Calculated properties

orthorhombic CsYZnSe3 [Cmcm] (after r2SCAN+rVV10 structural relaxation) was studied in PBE0, where its theoretical band gap equals 3.74 eV. As measured, it has a band gap of 2.29 eV ((001) face, optical). hexagonal Li3N [P6/mmm] was studied in vdW-DF-cx, where its theoretical band gap equals 1.00 eV. In experiments on Li3N (P6/mmm), the band gap is 2.18 eV (hexagonal alpha-Li3N, single crystal, optical measurement). Within LC-ωPBE, tetragonal TlSe [I4/mcm] (on the r2SCAN+rVV10 structure) is found to have a theoretical band gap of 4.54 eV. Measurements on TlSe (I4/mcm) find a band gap of 0.73 eV (tetragonal, single crystal, indirect, optical absorption). olivine-type Cd2GeO4 [Pnma] (at the r²SCAN equilibrium geometry) was studied in QSGW with the vertex, where its theoretical band gap equals 4.44 eV. Experiment gives Cd2GeO4 (Pnma) a band gap of 3.15 eV (powder, photoelectrolysis spectra). Within vdW-DF2, ZrSiO4 [I41/amd] is found to have a theoretical band gap of 4.43 eV. In the lab, it shows a band gap of 7.1 eV (estimate from synchrotron-excited luminescence spectra). Within B3LYP, CsGdHgSe3 [Cmcm] is found to have a theoretical band gap of 2.60 eV. Experimentally, CsGdHgSe3 (Cmcm) has a band gap of 2.54 eV (orthorhombic, single crystal, (010) face). monoclinic AsSeI [P2_1/c] (after r2SCAN+rVV10 structural relaxation) was studied in G0W0 from r²SCAN, where its theoretical band gap equals 2.24 eV. Within DFT (LDA), scheelite SrWO4 [I41/a] is found to have a theoretical band gap of 4.42 eV. Ru2VGe [Fm-3m] was studied in hybrid DFT (HSE06), where its theoretical band gap equals 0.00 eV. EuGe2-type SrGe2 was studied in HSE06+D3, where its theoretical band gap equals 0.00 eV. Within r²SCAN-L, Nb3Se5Cl7 [P21/m] is found to have a theoretical band gap of 1.21 eV. As measured, it has a band gap of 1.49 eV (monoclinic, 300 K). Within hybrid DFT (HSE06), rock-salt AgCl [Fm-3m] (at the r²SCAN equilibrium geometry) is found to have a theoretical band gap of 2.41 eV. In the lab, it shows a band gap of 3.2 eV (indirect). Within G0W0 from PBE, monoclinic Na2Zn3(SeO3)4 [C2/c] (at the r²SCAN equilibrium geometry) is found to have a theoretical band gap of 6.06 eV. monoclinic Ba2ZnV2O8 [P2_1/c] (at the r²SCAN equilibrium geometry) was studied in PBE0, where its theoretical band gap equals 5.92 eV. Within B3LYP, trigonal CaI2 [P-3m1] (after r2SCAN+rVV10 structural relaxation) (remark: it relaxed far from the starting structure) is found to have a theoretical band gap of 4.94 eV. As measured, it has a band gap of 6.0 eV. Within hybrid DFT (HSE06), orthorhombic SrPbO3 [Pnma] is found to have a theoretical band gap of 1.41 eV. As measured, it has a band gap of 1.76 eV (optical). Within r²SCAN0, tetragonal K2ZnSn2Se6 [P4/ncc] (after r2SCAN+rVV10 structural relaxation) is found to have a theoretical band gap of 3.37 eV. Experiment gives K2ZnSn2Se6 (tetragonal) a band gap of 1.71 eV. Within G0W0 from PBE, orthorhombic BeAl2O4 [Pnma] (at the r²SCAN equilibrium geometry) is found to have a theoretical band gap of 9.54 eV. When BeAl2O4 (Pnma) is measured, the band gap is 9.0 eV (chrysoberyl, single crystal). Within PBE0, orthorhombic PbB4O7 [Pmn2_1] is found to have a theoretical band gap of 6.34 eV. Within HSE06+D3, KTP-type TlTiO(PO4) (remark: D3 may have made this false) is found to have a theoretical band gap of 4.07 eV. Within G0W0 from PBE, cubic double perovskite Ba2MgWO6 (at the r²SCAN equilibrium geometry) is found to have a theoretical band gap of 4.61 eV. pyrope (Mg3Al2Si3O12) (at the r²SCAN equilibrium geometry) was studied in mTASK, where its theoretical band gap equals 8.12 eV. Measurements on Mg3Al2Si3O12 (Ia-3d) find a band gap of 8.7 eV (pyrope, 300 K, normal-incidence specular reflectance). Within hybrid DFT (HSE06), NaIn(TeO3)2 [Pbca] is found to have a theoretical band gap of 4.40 eV. Within HSE06, corrected for spin-orbit coupling, alamosite (PbSiO3) is found to have a theoretical band gap of 4.10 eV. Within r²SCAN0, orthorhombic Na2Ga2GeS6 [Fdd2] is found to have a theoretical band gap of 4.95 eV. Measurements on it find a band gap of 3.29 eV (orthorhombic). Within HISS, monoclinic Bi2Hg3S2Cl8 [C2/m] (after r2SCAN+rVV10 structural relaxation) is found to have a theoretical band gap of 4.51 eV. Experimentally, Bi2Hg3S2Cl8 (C2/m) has an optical gap of 3.26 eV (at an unstated temperature, by optical measurement). Within revTPSS, orthorhombic Sr2Si5N8 [Pmn2_1] is found to have a theoretical band gap of 3.25 eV. Experiment gives it an optical gap of 4.4 eV (approximate, reflection spectrum). Within r²SCAN0, cubic EuTiO3 [Pm-3m] is found to have a theoretical band gap of 1.56 eV. Within hybrid DFT (HSE06), Magnéli phase V5O9 [P-1] (using the r2SCAN+U-optimized structure) is found to have a theoretical band gap of 0.77 eV. Experimentally, V5O9 (P-1) has a band gap of 0.2 eV. Within DD-r²SCANH with spin-orbit coupling, double perovskite Cs2NaBiCl6 (after r2SCAN+rVV10 structural relaxation) is found to have a theoretical band gap of 5.17 eV. Measurements on it find an optical gap of 3.1 eV (powder, diffuse reflectance). ZrGeO4 [I41/a] was studied in hybrid DFT (HSE06), where its theoretical band gap equals 5.83 eV. goslarite (ZnSO4·7H2O) was studied in r²SCAN+rVV10, where its theoretical band gap equals 5.53 eV.